{"compound": "intermetallic Mn2FeCoAl2", "space_group": "P4mm", "method": "DFT-LDA", "theoretical band-gap energy [eV]": 0.0}
{"compound": "Bi3Sb2S", "space_group": "C2/m", "method": "DFT (PBEsol)", "theoretical band-gap energy [eV]": 0.0}
{"compound": "Si5CGe4", "space_group": "Cm", "method": "DFT-LDA", "theoretical band-gap energy [eV]": 0.0}
{"compound": "strontium platinum tin arsenide (SrPt2SnAs)", "space_group": "P2_1/m", "system": "(010) surface plane, 8.9 Å thick film", "method": "DFT-LDA", "theoretical band-gap energy [eV]": 0.0}
{"compound": "(311)-oriented Te surface", "space_group": "Pm-3m", "system": "9.5 Å thick film", "method": "HSE06 hybrid DFT", "theoretical band-gap energy [eV]": 0.0, "experiment": "bulk Te (P3121): band gap = 0.34 eV (bulk)"}
{"compound": "Sc3RhGaAl2Ge2", "space_group": "Amm2", "method": "HSE06 hybrid DFT", "theoretical band-gap energy [eV]": 0.0}
{"compound": "(010)-oriented ordered Rb0.5K0.5N2 surface", "space_group": "C2/m", "system": "6.7 Å thick film", "method": "HSE06 hybrid DFT", "theoretical band-gap energy [eV]": 0.0}
{"compound": "In2Po5", "space_group": "C2/m", "method": "HSE12", "theoretical band-gap energy [eV]": 0.9}
{"compound": "(100)-oriented Cd3SSeTe surface", "space_group": "Imm2", "system": "4.4 Å thick film", "method": "HSE06@PBE", "theoretical band-gap energy [eV]": 2.4}
{"compound": "MgAuZn2", "space_group": "I4/mmm", "system": "(100) surface, 4.0 Å film", "method": "DFT (PBEsol)", "theoretical band-gap energy [eV]": 0.0}
{"compound": "(010)-oriented BaCaCdPAs surface", "space_group": "Cmc2_1", "system": "8.6 Å thick film", "method": "BEEF-vdW", "theoretical band-gap energy [eV]": 0.4}
{"compound": "zirconium vanadium indium carbide (Zr3VIn2C2)", "space_group": "P3m1", "system": "(11-20) surface plane, 6.5 Å thick film", "method": "r2SCAN+D3(BJ)-ATM", "theoretical band-gap energy [eV]": 0.0}
{"compound": "HgTl", "system": "(110) film, about 11 Å thick, with Zn for the outermost Hg", "method": "HSE03", "theoretical band-gap energy [eV]": 0.0}
{"compound": "BaGeAs2", "space_group": "I-42d", "method": "CAM-B3LYP", "theoretical band-gap energy [eV]": 2.9}
{"compound": "(0001)-oriented intermetallic VRh3 surface", "space_group": "P6_3/mmc", "system": "10.7 Å thick film", "method": "HSE06 hybrid DFT", "theoretical band-gap energy [eV]": 0.0}
{"compound": "intermetallic Mg2RuIn", "space_group": "P6_3/mmc", "method": "HSE06 hybrid DFT", "theoretical band-gap energy [eV]": 0.0}
{"compound": "intermetallic WRu5", "system": "film, in (10-10) orientation,, approximately 8 Å in thickness, {11-20}-oriented in the parent hexagonal frame, cobalt in place of the outermost ruthenium", "method": "HSE06 hybrid DFT", "theoretical band-gap energy [eV]": 0.0}
{"compound": "Na2PtS2", "space_group": "Immm", "system": "(010) surface, 9.9 Å film", "method": "HSE06 hybrid DFT", "theoretical band-gap energy [eV]": 0.8}
{"compound": "(110)-oriented intermetallic TaW5 surface", "space_group": "C2/m", "system": "6.0 Å thick film", "method": "HSE06 hybrid DFT", "theoretical band-gap energy [eV]": 0.0}
{"compound": "intermetallic La3IrPd2Sn3", "space_group": "P-62m", "method": "BEEF-vdW", "theoretical band-gap energy [eV]": 0.0}
{"compound": "(001)-oriented GeO2 surface", "space_group": "C2/m", "system": "15.1 Å thick film", "method": "DFT (PBEsol)", "theoretical band-gap energy [eV]": 2.4, "experiment": "bulk GeO2 (rutile, P42/mnm): band gap = 4.68 eV (10 K, optical absorption)"}
{"compound": "CsK2Li3Se3O12", "space_group": "Imm2", "method": "RS-DDH", "theoretical band-gap energy [eV]": 8.6}
{"compound": "Gd2CuPtAl8Ge4", "space_group": "C2/m", "method": "HSE06 hybrid DFT", "theoretical band-gap energy [eV]": 0.0}
{"compound": "copper silicide (Cu2Si)", "space_group": "P-62m", "system": "(10-10) surface plane, 21.9 Å thick film", "method": "HISS", "theoretical band-gap energy [eV]": 0.0}